DFT results

DFT (LDA) predicts that the (010) surface of CdSb in Pbca (12.4 Å film) has an IP of 4.61 eV. PBE0@PBE gives a two-dimensional structure of MoSTe in Cm, monoclinic (2 layers) (remark: doubtful) an electron affinity of 2.94 eV. When Ru (P63/mmc) is measured, the volume is 13.57 Å³/atom (diffraction). DFT-PBE predicts that ruthenium (Ru) in Fm-3m, cubic has an atomic volume of 14.0 A^3/atom. DFT (r2SCAN) predicts that In4PNAs2 in Pm, monoclinic has a calculated band gap of 0.00 eV. DFT-PBEsol predicts that GaVC2 (11-20) in P6_3mc, hexagonal (8.3 Å film) has a surface energy γ of 2.00 J/m2. rev-vdW-DF2 predicts that Hf4S4TeSe3 in Cm (remark: doubtful: it includes the strain energy of another functional's geometry) has a formation energy per atom of -1.55 eV/atom. In experiments on Au (Fm-3m), the volume is 16.96 Å³/atom (diffraction). MACE-MPA-0 (machine-learned potential) predicts that body-centered cubic gold has an atomic volume of 18.2 A^3/atom. DFT-PBE predicts that a neutral indium-on-aluminum antisite (site 3 of 3) in Sc2In3Al3N8 in Cm, monoclinic (32-atom cell) has a mean outward NN displacement Δr around the defect of 0.199 Å and a maximum host-atom displacement Δr_max of 0.210 Å. rVV10 predicts that a neutral antimony vacancy defect in ScGe2SbTe5 in P3m1, trigonal (36-atom cell) (remark: doubtful) has a M_tot per cell of 0.488 μB and a largest atomic spin magnetic moment of 0.038 μB. DFT-PBE predicts that a sheet of Ga2TeS has a lattice constant a of 3.896 Å, a ⟨d_NN⟩ of 2.498 Å, a thickness between the outermost atoms of 4.799 Å and an average distance d_avg from S to the 3 nearest atoms of 2.444 Å. DFT-PBEsol gives Mn2ZrSnO6 in R3, rhombohedral (remark: not the ground state; doubtful: it includes the strain energy of another functional's geometry) a MnZrO3–MnSnO3 mixing energy (R3c endmembers as reference) of 1.180 meV per atom. SCAN predicts that GeSi2O6 in C2, monoclinic has a calculated band gap of 4.91 eV. optB88-vdW predicts that InGa2As3 (11-20) in P3m1, trigonal (4.1 Å film) has a calculated band gap of 1.62 eV. HSE06@PBE predicts that substitutional chlorine on the oxygen site (site 3 of 3) in a sheet of SbAsO4 (1 in 16) (remark: doubtful) has an IP of 6.13 eV. DFT (r2SCAN) gives the (0001) surface of hcp La in P63/mmc (6.0 Å film) a ⟨d_NN⟩ of 3.568 Å, a slab thickness between the outermost nuclei of 2.803 Å and a shortest interatomic distance d_min of 3.568 Å. DFT (LDA) predicts that Ta2CN (11-20) in P3m1, trigonal (8.1 Å film) has an electronic density of states near the Fermi level (within about 0.2 eV) of 0.481 states/eV per atom. MACE-MPA-0 (machine-learned potential) predicts that the (100) surface of Pb3Se2Te in Immm (4.5 Å film) has a surface energy γ of 0.17 J/m2. AM05 gives a neutral silicon vacancy defect in ordered Ge0.5Si0.5O2 in P2_1/c, monoclinic (36-atom cell) (remark: doubtful: the moment doesn't fit the electron count, so bands are partly filled on this k-mesh) a M_tot per cell of 3.433 μB and a largest atomic spin magnetic moment of 0.387 μB. DFT-PBE gives substitutional boron on the carbon site in Rb2PtC2 in P-3m1, trigonal (1 in 12) a lattice constant a of 5.495 Å, a cell parameter along the c axis of 5.267 Å, a mean distance between the dopant and the closest atom of 1.412 Å and a volumetric strain based on volume per atom of 1.420 %. PET-OMAD-S (machine-learned potential) predicts that substitutional aluminum on the silicon site (site 1 of 3) in Pt2Ni6GeSi3 in Pm, monoclinic (1 in 6) has an energy of substitution of -0.39 eV. rev-vdW-DF2 gives Co4Cu7Si in P-43m a magnetic moment per atom of 0.33 μB per atom. PET-OMat-S (machine-learned potential) predicts that HfTiGeSi3 in C2, monoclinic has an arithmetic mean of the Voigt and Reuss shear moduli of 87.55 GPa and a VRH Young's modulus of 213.5 GPa. DFT (LDA) gives half-Heusler LiZnAs in F-43m (remark: doubtful) an average high-frequency dielectric constant of 12.66 and a mean long-wavelength refractive index of 3.558. When MoSi2 (I4/mmm) is measured, the volume is 13.42 Å³/atom (diffraction). DFT-PBE gives alpha-molybdenum disilicide in I4/mmm, tetragonal an atomic volume of 13.6 A^3/atom.